DFT results

SevenNet-0 (machine-learned potential) predicts that the (101̄0) facet of Fe3 Sc2 Si1 in P6₃/mmc, hexagonal (8.5 Å thick film) has a surface formation energy of 1.68 J/m^2.

r²SCAN gives Bi2 Br2 Ca2 Se1 Te3 in Cm, monoclinic an average electron effective mass of 0.28 m_e.

SCAN+rVV10 gives a neutral O monovacancy in As1 Ba1 O6 Sb1 in P312, trigonal (27-atom cell, chemical potentials of the pure elements) (remark: doubtful: it includes the strain energy of another functional's geometry) a defect formation enthalpy ΔH_f of 3.63 eV.

HSE06 gives the (112̄0) facet of C4 Mo1 Ta2 W1 in P3m1, trigonal (7.4 Å thick film) (remark: doubtful: it includes the strain energy of another functional's geometry) a surface formation energy of 3.25 J/m^2.

r²SCAN gives a neutral Ge vacancy (site 5 of 5) in Ge4Si3 in I-4m2 (70-atom cell, Si-rich) a defect formation enthalpy ΔH_f of 2.97 eV.

PBEsol gives Fe substituting for Mn in Mn2 Ti3 Zr1 in P4/mmm, tetragonal (1 in every 8 substituted) a near-Fermi-level density of states (DOS, window half-width ≈ 0.4 eV) of 1.116 states/eV per atom.

PET-MAD-S 1.6 (machine-learned potential) gives Al2 Bi2 Hf1 Pt4 Zr3 in C2, monoclinic a polycrystalline transverse sound velocity of 2.069 km s⁻¹ and a Debye temperature derived from elastic moduli of 249.0 K.

r²SCAN predicts that the (110) surface of Sr3CaZn2 in P4/mmm (5.5 Å film) has a work function of 2.62 eV.

HSE06 gives Au substituting for Pb in O2 Pb1 in Pnma, orthorhombic (1 in every 8 substituted) a near-Fermi-level density of states (DOS, window half-width ≈ 0.4 eV) of 0.088 states/eV per atom.

r²SCAN gives Ir1 Mo4 Ru1 Ta1 W1 in Pmm2, orthorhombic a near-Fermi-level density of states (DOS, window half-width ≈ 0.4 eV) of 0.968 states/eV per atom, an arithmetic mean of the Voigt and Reuss shear moduli of 120.7 GPa, a VRH Young's modulus of 317.8 GPa, a mixing energy relative to W₂Mo₄RuIr and Ta₂Mo₄RuIr in the Pmmm structure of -5.546 meV per atom, a Voigt-Reuss-Hill Poisson ratio ν_VRH of 0.317 and a longitudinal wave velocity of the polycrystalline aggregate of 5.697 km s⁻¹.

r2SCAN+SOC gives the (001) facet of Hf1 In2 in I4₁/amd, tetragonal (6.7 Å thick film) a work function of 4.05 eV.

r²SCAN gives the (100) surface of HfNbAg in P4/nmm (8.5 Å film) a work function of 3.65 eV.

PBEsol predicts that CeNi2As2 in P4/nmm has a lattice constant a of 4.170 Å and a unit-cell parameter c of 9.155 Å.

HSE06 predicts that Al3 Cu1 Hf2 Ni1 Pd1 Zr1 in Pm, monoclinic has an average volume per atom of 16.5 Å³/atom.

PBEsol predicts that HfIrGe in P63mc has a second-order elastic constant C33 of 204.7 GPa, a second-order elastic constant C44 of 63.35 GPa, a Voigt-Reuss-Hill Poisson ratio ν_VRH of 0.362, a longitudinal wave velocity of the polycrystalline aggregate of 4.131 km s⁻¹, a polycrystalline transverse sound velocity of 1.920 km s⁻¹ and a Debye temperature derived from elastic moduli of 251.2 K. Measurements on HfIrGe (Pnma) find a Debye temperature of 301 K (polycrystal, calorimetric, T^3 term of low-temperature specific heat).

r2SCAN+SOC gives Cd4 Hg1 Se1 Te4 in Cm, monoclinic an average electron effective mass of 0.05 m_e.

HSE06 gives Cs2 Cu2 S1 Se1 in Amm2, orthorhombic a calculated max. energy gap near E_F of 2.763 eV and a calculated occupied-unoccupied gap of 2.763 eV.

HSE06 predicts that the (001) facet of O4 Sr1 Te1 in C2/c, monoclinic (8.2 Å thick film) has a calculated band gap E_g of 2.88 eV.

TASK predicts that Na substituting for Cd in Ag2CdSiS4 in Pmn21 (1 in 4) has a calculated max. energy gap near E_F of 2.542 eV and a calculated occupied-unoccupied gap of 0.000 eV. Experimentally, undoped Ag2CdSiS4 (Pmn21) has a band gap of 2.56 eV (powder, diffuse reflectance).

PBEsol predicts that Hf2 N2 O1 in C2/m, monoclinic has a ΔE_f of -2.34 eV per atom.

r²SCAN gives the (010) facet of La1 Te4 Tl5 in C2/m, monoclinic (4.6 Å thick film) a mean nearest-neighbour (NN) spacing of 3.134 Å, a geometric slab thickness excluding atomic radii of 3.800 Å and a smallest interatomic separation of 3.069 Å.

HSE06 gives the neutral Sb self-interstitial in Sb3 Zr5 in P6₃/mcm, hexagonal (Sb-rich limit, 48-atom supercell) (remark: doubtful: it includes the strain energy of another functional's geometry) a defect formation enthalpy ΔH_f of -1.94 eV.

HISS gives a 2D form of Nb1 S4 Se2 Sn2 in C2/m, monoclinic (2-layer slab) (remark: doubtful) a work function of 5.74 eV.

PBEsol gives Co2 Ga3 V1 in P4/mmm, tetragonal a lattice constant a of 2.784 Å, a unit-cell parameter c of 9.419 Å, a density ρ of 8.595 g/cm³, a mean nearest-neighbour (NN) spacing of 2.486 Å and a smallest interatomic separation of 2.449 Å.